Experimentally, unstrained Na3BiO4 (monoclinic, P2/c) has a band gap of 2.61 eV (powder).
Q: What does GLLB-SC give for Na3BiO4 [Cmmm] (-1.6% biaxial strain in the (001) plane)?
A: The calculated smallest valence-to-conduction band gap at the same k-point is 3.014 eV.

Task: estimate the PET-OMat-S (machine-learned potential) result for intermetallic Au5CuSn2 [Pmm2] (remark: doubtful: it relaxed to a cell whose proportions differ from the given one's by over 8%; without LO-TO splitting).
Answer: top zone-centre optical mode 153 cm-1

Task: estimate the LDA result for TaReS2Se2 [P-6m2].
Answer: DOS within ~0.2 eV of EF 0.706 states/eV per atom

Task: estimate the PBE result for high-temperature clinoenstatite (magnesium metasilicate) [C2/c].
Answer: hole effective mass (harmonic mean over directions) 3.528 m_0

Task: estimate the PET-OMat-S (machine-learned potential) result for a two-dimensional (2D) nanosheet of titanium diselenide (under an in-plane biaxial strain of +0.5%).
Answer: E_strain 0.380 meV per atom and mean in-plane stress (σxx + σyy)/2 (negative in compression) 0.336 N/m

Task: estimate the PET-OMat-S (machine-learned potential) result for intermetallic Co2Fe2Ni [I4mm].
Answer: bulk modulus B 167 GPa

Task: estimate the MACE-MPA-0 (machine-learned potential) result for the lead zirconium titanium oxide Pb3ZrTi2O9 [P4/mmm].
Answer: lowest zone-center optical phonon frequency (negative if imaginary) -211.4 cm-1

Task: estimate the rev-vdW-DF2 result for AlBN2 [Amm2].
Answer: unit cell dimension a 2.789 Å, b 6.117 Å, lattice constant c 4.992 Å, D_calc 2.566 g/cm³ and average nearest-neighbor distance 1.537 Å

Q: What does PBEsol give for CdPbSSe [P3m1] (-0.5% uniaxial deformation along [11-20])?
A: The average volume per atom is 24.5 Å^3/atom.

Q: What does LDA give for the tantalum vanadium germanide TaVGe2 [R-3m] (remark: not the ground state)?
A: The net magnetic moment μ is 0.00 μB/atom.

Task: estimate the PBE result for HgCd2S2Te [P3m1].
Answer: formation energy -0.44 eV atom⁻¹

Q: What does PBE give for Pt4GeSi3 [Pm] (-0.5% (001) biaxial strain)?
A: The DOS within ~0.2 eV of EF is 0.245 states/eV per atom, the E_strain is 0.633 meV per atom and the avg. in-plane stress (+ = tension) is -1.225 GPa.

Task: estimate the WC result for Li4Mg2SiSn [Cmm2] (+2% uniaxial strain along [001], other dimensions held).
Answer: calculated energy gap 0.00 eV

Task: estimate the PBEsol result for the zirconium titanium molybdenum nitride Zr2TiMoN4 [I-4m2] (+2% biaxial strain parallel to (001), zero out-of-plane strain).
Answer: DOS within ~0.2 eV of EF 0.572 states/eV per atom, E_strain 18.32 meV per atom and avg. in-plane stress (+ = tension) 12.91 GPa

Q: What does PBE+D3(BJ) give for MoW3S3Se5 [P3m1]?
A: The unit cell dimension a is 3.231 Å, the lattice constant c is 25.07 Å, the D_calc is 8.344 g/cm³ and the average nearest-neighbor distance is 2.472 Å.

As measured, unstrained KNbO3 (Amm2) has an electronic permittivity of 4.69.
Q: What does PBE give for rhombohedral potassium niobate [R3m] (+2% uniaxial deformation along [0001], cell otherwise fixed)?
A: The lowest zone-center optical phonon frequency (negative if imaginary) is 161.6 cm-1 and the ⟨ε∞⟩ is 4.929.